First-principles data

According to DFT-r2SCAN, NpBiFr$_{2}$O$_{6}$ (space group Fm$\bar{3}$m) has a volume of 17.9 Å³/atom. According to DFT-r2SCAN, Nb3Mn2FeB3 (space group Cmcm) has a volume of 12.1 Å³/atom. At the r²SCAN+rVV10 level, Ta$_{6}$Te$_{2}$Se (space group Pmmn) shows a volume of 20.8 Å³/atom. According to DFT-PBE, Rb2ThO3 (space group C2/m) has a volume of 20.8 Å³/atom. At the r²SCAN+U level, Al$_{2}$Co$_{3}$Na$_{3}$O$_{9}$ (space group P321) shows a volume of 10.2 Å³/atom. As measured, FeSe2 (Pnnm) has a volume of 16.52 Å³/atom (198 K, diffraction). At the DFT-r2SCAN level, iron diselenide (space group Cmce) shows a volume of 28.8 Å³/atom. At the DFT-HSE06 level, Cd$_{3}$TeSe$_{2}$I$_{4}$ (space group Pm) shows a volume of 46.7 Å³/atom. At the DFT-r2SCAN level, OsNaB$_{2}$O$_{6}$ (space group P2$_{1}$) shows a volume of 11.7 Å³/atom.